DFT results

| crystal | symmetry | theory | result | experiment |
|---|---|---|---|---|
| SiO2: α-quartz with 2 F and 2 H added, and 1 O removed, in charge state +2, structure d860ff | - | Our DFT code (PBEsol) | E − E_initial -0.91 eV | - |
| L12 InZr3 (100) | - | GGA-PBE | surface formation energy 1.6 J/m2 | - |
| YIr2Si2 | I4/mmm | r2SCAN meta-GGA | average volume per atom 16 Å^3/atom | YIr2Si2 (P4/nmm): volume = 16.12 Å³/atom (293 K, diffraction) |
| H–Si(NH)–O–Si(O)–OCH3 dimers | - | VASP (PBE, half hole) | N 1s binding energy shift -1.72 eV; right-atom Si 2p BE shift 2.06 eV | - |